Computed values

Pt2S2SeTe (Cm) by HSE06 => calculated band gap Eg 0.00 eV
Ga4NbO8 (C2/m) by SevenNet-0 (machine-learned potential) => lowest zone-center optical phonon frequency (negative if imaginary) 87.04 cm^-1
Zr2Pt3 (I4/mmm) by r2SCAN => E_f -1.16 eV/atom
Ni3Fe3Cu2 (Cmmm) by PBEsol => electronic DOS in a window of about ±0.2 eV centered on the Fermi energy 0.783 states/eV per atom, spin polarization near the Fermi level -54.17 %, maximum local spin moment 2.769 Bohr magnetons
wurtzite indium arsenide (P6_3mc) by r2SCAN+D4 => cell volume per atom 28.2 Å3/atom; vs expt.: InAs (F-43m): volume 27.79 Å³/atom (diffraction)
Zn7Al (Fm-3m) by r2SCAN+SOC => electronic DOS in a window of about ±0.2 eV centered on the Fermi energy 0.261 states/eV per atom
Mg3CdHf4Co6 (Pm) by r2SCAN => electronic DOS in a window of about ±0.4 eV centered on the Fermi energy 0.769 states/eV per atom
cyclohexaselenium (selenium), at 4.5 GPa by rSCAN => harmonic mean of the directional hole effective masses 1.733 m0; vs expt.: Se (trigonal, P3121) at ambient pressure: hole mass 1.4 m_e (density-of-states)